At the DD-RSH-CAM level, Si2GeS6 (Fdd2) shows a theoretical band gap of 4.78 eV. According to SOGGA, SnInCuMg (P3m1) has a formation energy of -0.06 eV per atom. At the DFT (PBEsol) level, CdZn3S3Te (P3m1) shows an elastic constant C33 of 121.6 GPa, an elastic constant C44 of 20.59 GPa, a Poisson's ratio (Hill average) of 0.326, a longitudinal speed of sound in a polycrystal of 4.458 km/s, a transverse speed of sound in a polycrystal of 2.267 km/s and an elastic Debye temperature of 267.3 K. According to DFT (LDA), As2OS2 (Cmc2_1) has a theoretical band gap of 1.10 eV. At the DFT (PBEsol) level, bismuth tungstate (Aea2) (under an applied pressure of 6 GPa) shows a volume of 12.9 Å³ per atom. In experiments on Bi2WO6 (Pca21) at ambient pressure, the volume is 13.55 Å³/atom (diffraction). According to HISS+SOC, Ag2Ba2SeTeH2 (P4mm) has a volume of 23.6 Å³ per atom. At the DFT (LDA) level, InGaAl2Sb4 (Cm) shows a theoretical smallest direct gap of 0.227 eV. At the DFT (PBEsol) level, Al5Cu3 (P2/m) shows a phonon-limited resistivity at 300 K of 6.6 μΩ cm. According to PET-OMat-S (machine-learned potential), ZnAu3La4 (P4/mmm) (under an applied pressure of 8 GPa) (remark: without LO-TO splitting) has a highest zone-center phonon of 139 cm⁻¹. At the hybrid DFT (HSE06) level, full-Heusler AuBa2Sb shows a theoretical band gap of 0.98 eV. According to DFT (PBEsol), Cu3Co (R-3m) has a density of states within about 0.2 eV of the Fermi level of 0.774 states/eV per atom, a mean Fermi velocity of 3.404 10⁵ m/s, a spin polarisation near the Fermi level of -53.54 %, an elastic constant C11 of 304.6 GPa, an elastic constant C12 of 136.8 GPa and an elastic constant C13 of 90.25 GPa. According to DFT (r2SCAN), Sc2CS (I-42d) (remark: without LO-TO splitting) has a highest zone-center phonon of 629 cm⁻¹. According to hybrid DFT (HSE06), chalcopyrite copper gallium diselenide (under biaxial strain of +0.5% in the (100) plane) (remark: without LO-TO splitting) has a highest zone-center phonon of 247 cm⁻¹. Experiment gives unstrained CuGaSe2 (I-42d) a highest zone-centre phonon of 257 cm⁻¹ (polarised infrared reflectivity). According to SCAN, TaTiW (Imma) has a density of states within about 0.2 eV of the Fermi level of 0.949 states/eV per atom. At the DFT (PBEsol) level, ZnNaBN2 (I-4m2) shows a mean electronic relative permittivity of 3.884 and a long-wavelength refractive index (mean over directions) of 1.971. According to Hartree-Fock, K2CaSnO4 (P2/m) has a theoretical band gap of 11.91 eV. At the hybrid DFT (HSE06) level, HgNiBa2 (R3m) shows a formation energy of -0.20 eV per atom. At the DFT (r2SCAN) level, Al2Pd (P-62m) shows a density of states within about 0.2 eV of the Fermi level of 0.314 states/eV per atom and an energy relative to the Fm-3m structure of 40.88 meV/atom. According to DFT (PBEsol), V4Cr (R-3m) (remark: without LO-TO splitting) has a highest zone-center phonon of 280 cm⁻¹. At the r²SCAN+D3(BJ)-ATM level, Li2Sc2STe3 (C2) (remark: doubtful) shows a hole mass (harmonic mean over directions) of 2.181 m_e. According to SG4, Cu3Pd2Ba (P6/mmm) (at the lattice parameters of BaNi2Cu3) has a density of states within about 0.2 eV of the Fermi level of 0.283 states/eV per atom. According to DFT (r2SCAN), In2Ga2AsP2Sb (P2) (at 1 GPa) has a lowest optical phonon at the zone centre (negative if imaginary) of 56.67 cm⁻¹. At the r²SCAN+D3(BJ) level, BaSb2O4 (R-3m) shows an electron effective mass of 1.44 electron masses. According to PET-MAD-S 1.6 (machine-learned potential), Tl2KRbBr4 (P2/m) has a shear modulus (Hill average) of 6.92 GPa, a Young's modulus (Hill average) of 18.15 GPa, a highest zone-centre vibration of the computed cell of 117.0 cm⁻¹, a Poisson's ratio (Hill average) of 0.312, a longitudinal speed of sound in a polycrystal of 2.337 km/s and a transverse speed of sound in a polycrystal of 1.222 km/s.